Calculated properties

Compound, Space group, Method, Volume [Å³ per atom], measured
Cs₂AgLaBr₆, "Fm3̄m, No. 225", r²SCAN+rVV10, 37, -
La₂Co₃, "Fdd2, No. 43", r²SCAN, 20, La2Co3 (Cmce): volume 19.59 Å³/atom (diffraction)
Y₂CoNi₃P₄, "P4̄m2, No. 115", r²SCAN, 14, -
TlNpSe₂F, "P2₁/m, No. 11", r²SCAN+rVV10, 28, -
Y₃Mg₃PtGa₂, "P6̄2m, No. 189", r²SCAN, 22, -
MgGa₆Sn, "Amm2, No. 38", r²SCAN, 19, -
Cu(NH3)Cl, I213, r²SCAN+rVV10, 12, "volume 12.41 Å³/atom (146 K, diffraction)"
Y₆SnAs₂Se₃, "C2/m, No. 12", r²SCAN+rVV10, 25, -
MgHfIn, P63/mmc, r²SCAN, 21, -
Sr₃Ir₄In₄, "I4̄3m, No. 217", r²SCAN, 25, -
Mn₃NiP₂, "Pmc2₁, No. 26", r²SCAN, 13, -
KCu4(AsO4)3, C2/c, r²SCAN+U, 12, -
Ca₂Ru₂As₂N, "C2/m, No. 12", r²SCAN, 18, -
Rh3PdZn4, P4/mmm, r²SCAN, 13, -
La₂NiPtN, "P4/mmm, No. 123", r²SCAN, 20, -
Rb₃LaU₂S₆, "C2/m, No. 12", r²SCAN+rVV10, 29, -